Computed values

r2SCAN predicts that wurtzite-stannite copper zinc germanium sulfide has a volume of 18.5 Å³ per atom.
HSE06 predicts that C38-type manganese aluminum germanide (ε_[100] = -1%, uniaxial) has a computed band gap of 0.00 eV. In experiments on unstrained MnAlGe (P4/nmm), the band gap is 0 eV (metallic, no gap).
r2SCAN gives Nb₁₀Si₆C (P3̄1m, #162) an energy of formation of -0.76 eV per atom.
PET-OMat-S (machine-learned potential) predicts that RbMnSb (P4/nmm, #129) (remark: not the ground state) has a volume of 33.4 Å³ per atom. In experiments on it, the volume is 31.60 Å³/atom (diffraction).